Computed values

* orthorhombic Sc$_{2}$SiO$_{5}$ (scandium oxyorthosilicate) (space group Cmc2$_{1}$, no. 36): r2SCAN meta-GGA (remark: without LO-TO splitting) top zone-centre optical mode 1019 cm⁻¹
* Cu2HgPbS4 (space group I-42m): HSEsol density of states within about 0.2 eV of the Fermi energy 0.018 states/eV per atom
* cubic ZrNiCuZn (space group F$\bar{4}$3m, no. 216): PET-OMat-S (machine-learned potential) (remark: without LO-TO splitting) top zone-centre optical mode 217 cm⁻¹
* Eu3Sn2Se2Te3 (space group R3m): HISS magnetic moment per atom 2.10 μB/atom
* Pd5AgS (space group P4/mmm), on the lattice of Pd5AgSe: optB88-vdW (remark: doubtful) density of states within about 0.2 eV of the Fermi energy 0.629 states/eV per atom
* Ti$_{2}$AuC MAX phase: DFT (PBEsol) atomic volume 13.5 Å3/atom
* Ca2CdBr6 (space group C2/m): SevenNet-l3i5+D3(BJ) (machine-learned potential) Hill shear modulus 7.58 GPa, Young's modulus (Voigt–Reuss–Hill average) 19.45 GPa, Γ-point frequency of the computational cell's topmost phonon branch 223.5 cm⁻¹, Voigt-Reuss-Hill Poisson ratio ν$_{VRH}$ 0.283
* monoclinic Sr$_{2}$SnI$_{6}$ (space group C2/m, no. 12), ε$_{biax}$ = +1.5% in the (001) plane: HSE06+D3(BJ) theoretical E$_{gap}$ 2.92 eV
* SnGe3SeTe3 (space group R3m): PET-OMAD-S (machine-learned potential) Hill shear modulus 17.62 GPa, Young's modulus (Voigt–Reuss–Hill average) 45.72 GPa, C11 78.38 GPa, C12 20.79 GPa, C13 29.21 GPa, C33 39.15 GPa
* tetragonal MgCoGa (space group I4mm, no. 107): HSE06 hybrid DFT (remark: doubtful) Hill shear modulus 37.76 GPa, Young's modulus (Voigt–Reuss–Hill average) 96.37 GPa, C11 100.7 GPa, C12 66.72 GPa, C13 57.74 GPa, C33 85.28 GPa
* orthorhombic CaPbHf$_{2}$O$_{6}$ (space group Imm2, no. 44), ε$_{biax}$ = +3% in the (100) plane: DFT (PBEsol) (remark: doubtful: two programs disagree under PBEsol) energy difference ΔE with respect to the unstrained lattice 22.76 meV per atom
* triclinic CsAlC$_{2}$S$_{3}$O$_{3}$ (space group P1, no. 1): DFT (PBEsol) (remark: doubtful) harmonic mean of the directional hole effective masses 1.158 m_0
* hexagonal KCdSb (space group P6$_{3}$/mmc, no. 194): PET-OMat-S (machine-learned potential) (remark: without LO-TO splitting) top zone-centre optical mode 157 cm⁻¹
* orthorhombic ordered GaP$_{0.25}$As$_{0.25}$Sb$_{0.5}$ (space group Pmm2, no. 25): B3PW91 theoretical E$_{gap}$ 1.04 eV
* rhombohedral LiN$_{3}$ (lithium azide) (space group R$\bar{3}$m, no. 166): BLYP+D3(BJ) wavenumber of the lowest-lying optical phonon at the Brillouin zone centre (negative if imaginary) 128.4 cm⁻¹
* monoclinic ordered Ag$_{2}$Si$_{0.5}$Ge$_{0.5}$S$_{3}$ (space group Cm, no. 8): PET-OMat-S (machine-learned potential) (remark: without LO-TO splitting) top zone-centre optical mode 532 cm⁻¹
* cubic Ba$_{2}$AuP (space group Fm$\bar{3}$m, no. 225): PET-OMAD-S (machine-learned potential) (remark: without LO-TO splitting) top zone-centre optical mode 143 cm⁻¹
* CdGaAlSTe2Se (space group P1): TM ΔH$_{f}$ -0.55 eV/atom
* rhombohedral Na$_{2}$CaSnCl$_{6}$ (space group R3, no. 146): HSE06 hybrid DFT D$_{calc}$ 2.507 g/cc, average nearest-neighbor distance 2.772 angstrom, lattice constant a 7.101 angstrom, cell parameter along the c axis 19.00 angstrom, Ca-site bond length averaged over the 6 nearest neighbours 2.762 angstrom
* cubic VMnSi$_{2}$ (space group F$\bar{4}$3m, no. 216): DFT-LDA atomic volume 11.5 Å3/atom
* orthorhombic GaAl$_{2}$N$_{3}$ (space group Imm2, no. 44), pressurized to 3 GPa: GLLB-SC theoretical minimum direct band gap 5.293 eV [experiment: GaAl2N3 (alloy, P63mc): band gap 4.87 eV (film, optical transmittance and reflectance)]
* monoclinic ordered In$_{0.5}$Al$_{1.5}$NAs (space group Cm, no. 8): rVV10 density of states within about 0.2 eV of the Fermi energy 0.116 states/eV per atom
* orthorhombic MgNiAl$_{2}$ (space group Cmcm, no. 63): r2SCAN meta-GGA density of states within about 0.2 eV of the Fermi energy 0.338 states/eV per atom, Hill shear modulus 48.72 GPa, Young's modulus (Voigt–Reuss–Hill average) 124.9 GPa, Voigt-Reuss-Hill Poisson ratio ν$_{VRH}$ 0.282, longitudinal acoustic velocity (polycrystalline average) 6.606 km s⁻¹, polycrystalline shear wave velocity 3.642 km s⁻¹
* monoclinic wolframite scandium niobate, under uniaxial strain of -2% in the [001] direction: r2SCAN meta-GGA energy difference ΔE with respect to the unstrained lattice 3.175 meV per atom, longitudinal stress in uniaxial tension (+) or compression (−) -4.342 GPa
* A15 niobium-germanium: OFR2 atomic volume 16.8 Å3/atom [experiment: volume 17.25 Å³/atom (diffraction)]
* orthorhombic Y$_{2}$Ir$_{2}$Cu (space group Immm, no. 71), under uniaxial strain of -3% in the [010] direction: MACE-MPA-0 (machine-learned potential) wavenumber of the lowest-lying optical phonon at the Brillouin zone centre (negative if imaginary) 79.54 cm⁻¹
* rhombohedral Al$_{2}$Cu$_{3}$Ge (space group R$\bar{3}$m, no. 166): PET-OMat-S (machine-learned potential) atomic volume 14.3 Å3/atom
* orthorhombic ZnSiO$_{3}$ (zinc metasilicate) (space group Amm2, no. 38): MN12-L electron band mass 0.50 m_0
* tetragonal Ba$_{2}$VS$_{2}$Se$_{2}$ (space group I4/mmm, no. 139): DFT (PBEsol) density of states within about 0.2 eV of the Fermi energy 0.424 states/eV per atom, near-E$_{F}$ spin polarization 79.15 %, Hill shear modulus 28.48 GPa, Young's modulus (Voigt–Reuss–Hill average) 73.82 GPa, C11 110.8 GPa, C12 59.53 GPa
* tetragonal RuAl$_{2}$ (space group I4/mmm, no. 139): r2SCAN meta-GGA atomic volume 13.7 Å3/atom
* orthorhombic ordered In$_{0.5}$Ga$_{0.5}$P$_{0.5}$As$_{0.5}$ (space group Pmn2$_{1}$, no. 31): PET-OMat-S (machine-learned potential) ΔH$_{f}$ -0.29 eV/atom
* Cs2ThBr3Cl2I (space group Fmm2): r2SCAN meta-GGA average high-frequency dielectric constant 2.905, polarization-averaged long-wavelength refractive index 1.704